First-principles data

WC run on Sn2FeTaO6 (Fm-3m) (remark: not the ground state) finished: magnetic moment = 0.49 μB per atom
DFT-PBE run on CrFe2BAs (Cmcm) finished: largest spin moment on one atom = 2.050 μB
DFT-PBEsol run on tetragonal zirconium(II) hydride, external pressure of 4 GPa finished: resistivity times mean free path, ρλ (along c) = 18.54 10⁻¹⁶ Ω m²
EAM (force field) run on Cu (Fm-3m) finished: longitudinal speed of sound in a polycrystal = 4.735 km/s, transverse speed of sound in a polycrystal = 2.273 km/s, elastic Debye temperature = 334.1 K; vs experiment: longitudinal speed of sound 4.759 km/s (annealed), transverse speed of sound 2.27 km/s (approximate), Debye temperature 315 K (3-layer polytype, calorimetric, Debye curve fitted where Cm = half of 3R)
DFT-PBE run on KCuH3 (Pm-3m) (remark: without LO-TO splitting) finished: highest zone-center phonon = 979 cm⁻¹
DFT-PBEsol run on Co2GeLaSi (I4mm), (110) in-plane biaxial strain of -2.25% finished: volume = 15.9 Å³ per atom
MACE-MPA-0 (machine-learned potential) run on ordered Cd0.5Zn0.5S (P3m1), in the unit cell of CdZnSe2 (remark: without LO-TO splitting) finished: highest zone-center phonon = 244 cm⁻¹
DFT-PBE run on antiperovskite Co3InN, +1% [111] uniaxial strain finished: lattice constant a = 3.858 Å, density = 8.838 g/cm³, mean distance to the nearest neighbour = 2.086 Å, shortest distance from N to its first shell of neighbours = 1.929 Å, longest distance from N to its first shell of neighbours = 1.929 Å, mean transverse strain = -0.296 %; vs experiment: unstrained Co3InN (Pm-3m): a = 3.854 Å (powder diffraction)
DFT-r2SCAN run on tetragonal lead titanium oxide (P4mm) finished: mean distance to the nearest neighbour = 1.994 Å, lattice constant a = 3.867 Å; vs experiment: a = 3.899, c = 4.15 Å (298 K, diffraction)
DFT-PBEsol run on CsCuO (Cmcm) finished: calculated smallest direct gap = 1.100 eV
DFT-PBEsol run on LuTe2Tl (I4/mcm) (remark: doubtful) finished: hole mass (harmonic mean over directions) = 0.418 m_e
DFT-PBEsol run on I3Li2 (R-3c), external pressure of 4 GPa finished: density of states within about 0.2 eV of the Fermi level = 0.506 states/eV per atom
revPBE run on ZrTi2MoN4 (R3m), at 1.5 GPa finished: density of states within about 0.2 eV of the Fermi level = 0.462 states/eV per atom
LDA+U run on BFO (R3c), ferromagnetic configuration finished: largest spin moment on one atom = 4.317 μB; vs experiment: BiFeO3 (R3c): ordered moment 3.75 μB (for Fe)
DFT-PBE run on NbAlB4 (Pmmm), +2.4% biaxial strain in the (100) plane finished: longest distance from B to its first shell of neighbours = 1.837 Å, strain normal to the (100) plane = -0.850 %
PET-MAD-S 1.6 (machine-learned potential) run on AlB3P4 (P-43m), +1.5% [111] uniaxial strain finished: volume = 13.9 Å³ per atom
DFT (LDA) run on CoNiSi (F-43m) (remark: doubtful) finished: density of states at the Fermi level = 1.384 states/eV per atom, spin polarisation near the Fermi level = -47.27 %, largest spin moment on one atom = 0.634 μB
DFT-PBEsol run on Al3As3Ga2Sb2 (Cm) finished: density = 4.552 g/cm³, mean distance to the nearest neighbour = 2.494 Å, lattice constant a = 13.75 Å, lattice constant b = 4.149 Å, lattice constant c = 10.13 Å, β of the conventional cell = 119.6 °
HSE06@PBE run on GeSi3O8 (P-4), +0.5% biaxial strain in the (001) plane finished: calculated band gap = 7.18 eV
MACE-MPA-0+D3(BJ) (machine-learned potential) run on cubic strontium titanium oxide finished: longitudinal speed of sound in a polycrystal = 8.082 km/s, transverse speed of sound in a polycrystal = 4.729 km/s, elastic Debye temperature = 681.5 K; vs experiment: longitudinal speed of sound 8.03 km/s (perovskite structure, polycrystal), transverse speed of sound 4.77 km/s (perovskite, isotropic aggregate value), Debye temperature 490 K
DFT (LDA) run on Co4GeSi3 (R3) finished: volume = 10.7 Å³ per atom
GFN1-xTB (tight binding) run on ordered Al0.75Ga0.25P (Cm), +3.6% axial strain along [010] at fixed cross-section finished: energy relative to the unstrained cell = 9.903 meV/atom, uniaxial stress, positive in tension = 3.936 GPa
DFT-PBEsol run on N2NbV (P-3m1), in the unit cell of VMoN2 finished: density of states within about 0.2 eV of the Fermi level = 0.422 states/eV per atom, mean Fermi velocity = 2.890 10⁵ m/s
r²SCAN+D3(BJ) run on AlCu2InO4 (P-3m1) finished: lowest optical phonon at the zone centre (negative if imaginary) = 50.88 cm⁻¹
DFT-PBEsol run on CdK4P2 (R-3m), +1.6% [11-20] uniaxial strain (remark: without LO-TO splitting) finished: highest zone-center phonon = 345 cm⁻¹; vs experiment: unstrained CdK4P2 (R-3m): highest zone-centre phonon 355 cm⁻¹ (powder, far-infrared absorption)
DFT-PBEsol run on As2Ga3P (P63mc) finished: hole mass (harmonic mean over directions) = 0.135 m_e
DFT-PBEsol run on As2Ga5P2Sb (I-4m2), (001) in-plane biaxial strain of +1.2% finished: calculated band gap = 0.44 eV
HSE06@PBE run on ordered Ge0.75Sn0.25O2 (C2/m) finished: calculated smallest direct gap = 3.138 eV
DFT-PBEsol run on BeHg2STe2 (Imm2) finished: bulk modulus = 53 GPa
DFT-r2SCAN run on rubidium-intercalated graphite (RbC8), external pressure of 4 GPa (remark: doubtful) finished: density of states within about 0.4 eV of the Fermi level = 0.167 states/eV per atom
DFT-PBE run on Cl4CuSb (C2/m) (remark: doubtful) finished: hole mass (harmonic mean over directions) = 2.363 m_e
rev-vdW-DF2 run on iron(II) chloride (R-3m), (0001) in-plane biaxial strain of -0.75% finished: volume = 20.1 Å³ per atom; vs experiment: unstrained FeCl2 (R-3m): volume 21.91 Å³/atom (diffraction)